formula	space group	system	functional	result	lab value
CaScNi2As2	P-3m1	on the lattice of CaYNi2As2	vdW-DF-C09	mean density of states in a window of roughly ±0.2 eV centred on E$_F$ 0.597 states/eV per atom	-
PbSn	R-3m	-1% uniaxial strain along [1-100]	GGA-PBEsol	mean density of states in a window of roughly ±0.2 eV centred on E$_F$ 0.188 states/eV per atom; ΔE vs. the undeformed cell 0.433 meV per atom; longitudinal stress in uniaxial tension (+) or compression (−) -0.374 GPa	-
Ca$_2$Au	Cmce	uniaxial strain ε = -1% along [100]	GGA-PBEsol	mean density of states in a window of roughly ±0.2 eV centred on E$_F$ 0.786 states/eV per atom; ΔE vs. the undeformed cell 0.300 meV per atom; longitudinal stress in uniaxial tension (+) or compression (−) -0.143 GPa	-
Sr$_2$SnAgN	P4/mmm	-	HSE03	mean density of states in a window of roughly ±0.2 eV centred on E$_F$ 0.522 states/eV per atom	-
Heusler NbCo$_2$Al	Fm$\bar{3}$m	shear strain of +4.5% between the [001] and [110] directions	LDA	mean density of states in a window of roughly ±0.2 eV centred on E$_F$ 0.772 states/eV per atom; average electron speed at the Fermi level 2.198 10⁵ m/s; electron spin polarization in an energy window around E$_F$ 0.63 %; maximum site-projected spin moment 0.826 Bohr magnetons	unstrained NbCo2Al (Fm-3m): ordered moment 0.67 μB (for Co)
SrCaZnGa	Amm2	-	LDA	mean density of states in a window of roughly ±0.2 eV centred on E$_F$ 0.701 states/eV per atom; average electron speed at the Fermi level 3.685 10⁵ m/s	-
Ti$_4$AgInN$_2$	P$\bar{6}$m2	-	HSE	mean density of states in a window of roughly ±0.2 eV centred on E$_F$ 0.392 states/eV per atom	-
Bi$_2$N	R$\bar{3}$m	-	rVV10	mean density of states in a window of roughly ±0.2 eV centred on E$_F$ 0.530 states/eV per atom; Hill shear modulus 17.17 GPa; polycrystalline Young's modulus (Hill) 47.02 GPa; second-order elastic constant C$_{11}$ 99.59 GPa; second-order elastic constant C$_{12}$ 47.51 GPa; second-order elastic constant C$_{13}$ 42.85 GPa	-
CaF2-type nickel disilicide	-	-	vdW-DF2	mean density of states in a window of roughly ±0.2 eV centred on E$_F$ 0.325 states/eV per atom; average electron speed at the Fermi level 7.400 10⁵ m/s; isotropically averaged Drude plasma energy 6.007 eV; orientationally averaged ρλ figure of merit 11.42 10⁻¹⁶ Ω m²	plasma energy 4.6 eV (Drude fit to optical constants)
Co$_3$Si	P6$_3$/mmc	+1% equibiaxial strain in (10$\bar{1}$0)	rSCAN	mean density of states in a window of roughly ±0.2 eV centred on E$_F$ 0.945 states/eV per atom	-
AgCu3Al2	P3m1	-	GGA-PBEsol	mean density of states in a window of roughly ±0.2 eV centred on E$_F$ 0.310 states/eV per atom; isotropically averaged Drude plasma energy 7.252 eV; intraband plasma energy for polarisation parallel to the basal plane 6.978 eV; unscreened plasma frequency along c 7.771 eV; orientationally averaged ρλ figure of merit 9.359 10⁻¹⁶ Ω m²; basal-plane ρλ 9.219 10⁻¹⁶ Ω m²	-
TiCoPtGa	I$\bar{4}$m2	-	GGA-PBEsol	mean density of states in a window of roughly ±0.2 eV centred on E$_F$ 0.453 states/eV per atom; average electron speed at the Fermi level 2.167 10⁵ m/s; Hill shear modulus 73.78 GPa; polycrystalline Young's modulus (Hill) 198.2 GPa; second-order elastic constant C$_{11}$ 255.9 GPa; second-order elastic constant C$_{12}$ 199.4 GPa	-
CaMg3La2	P4/mmm	-	r2SCAN+SOC	mean density of states in a window of roughly ±0.2 eV centred on E$_F$ 0.847 states/eV per atom	-
TiCu$_2$Al	Fm$\bar{3}$m	+2% equibiaxial strain in (110)	r2SCAN-L	mean density of states in a window of roughly ±0.2 eV centred on E$_F$ 0.440 states/eV per atom; average electron speed at the Fermi level 4.803 10⁵ m/s; ΔE vs. the undeformed cell 8.464 meV per atom; average in-plane stress (tensile positive) 5.093 GPa	-
WIrTiAl	F$\bar{4}$3m	-	GGA-PBEsol	mean density of states in a window of roughly ±0.2 eV centred on E$_F$ 1.243 states/eV per atom; average electron speed at the Fermi level 3.009 10⁵ m/s; electron spin polarization in an energy window around E$_F$ -4.67 %; Hill shear modulus 71.32 GPa; polycrystalline Young's modulus (Hill) 193.5 GPa; second-order elastic constant C$_{11}$ 270.9 GPa	-
Pb2CuO2F2	I4/mmm	on the lattice of Ba2CuO2F2	vdW-DF2	mean density of states in a window of roughly ±0.2 eV centred on E$_F$ 0.133 states/eV per atom	-
Ti$_3$VGa$_2$N$_2$	P3m1	-	rev-vdW-DF2	mean density of states in a window of roughly ±0.2 eV centred on E$_F$ 0.513 states/eV per atom	-
Ba$_2$Sc$_2$P$_2$N	I4/mmm	-	HSE	mean density of states in a window of roughly ±0.2 eV centred on E$_F$ 0.386 states/eV per atom	-
Mo$_4$InB$_2$P	P$\bar{6}$m2	-	LDA (VWN)	mean density of states in a window of roughly ±0.2 eV centred on E$_F$ 0.488 states/eV per atom	-
LiCaRuGa$_3$	R3m	-0.75% equibiaxial strain in (0001)	r2SCAN+SOC	mean density of states in a window of roughly ±0.2 eV centred on E$_F$ 0.569 states/eV per atom; ΔE vs. the undeformed cell 0.921 meV per atom; average in-plane stress (tensile positive) -1.139 GPa	-
Co$_2$Al$_2$Si	P$\bar{3}$m1	uniaxial strain ε = -1% along [0001]	r²SCAN	mean density of states in a window of roughly ±0.2 eV centred on E$_F$ 0.587 states/eV per atom; ΔE vs. the undeformed cell 1.199 meV per atom; longitudinal stress in uniaxial tension (+) or compression (−) -3.009 GPa	-
Y2AuCu	P4/mmm	-	GGA-PBEsol	mean density of states in a window of roughly ±0.2 eV centred on E$_F$ 0.589 states/eV per atom; average electron speed at the Fermi level 5.410 10⁵ m/s; Hill shear modulus 35.81 GPa; polycrystalline Young's modulus (Hill) 94.63 GPa; second-order elastic constant C$_{11}$ 137.3 GPa; second-order elastic constant C$_{12}$ 58.71 GPa	-
Nb2Co	I4/mmm	-	GGA-PBEsol	mean density of states in a window of roughly ±0.2 eV centred on E$_F$ 0.997 states/eV per atom; average electron speed at the Fermi level 2.921 10⁵ m/s; electron spin polarization in an energy window around E$_F$ -9.68 %; maximum site-projected spin moment 0.450 Bohr magnetons	-
TaCu$_5$Al$_4$	P4/mmm	keeping the TaRu$_5$Al$_4$ lattice	HSEsol	mean density of states in a window of roughly ±0.2 eV centred on E$_F$ 0.207 states/eV per atom	-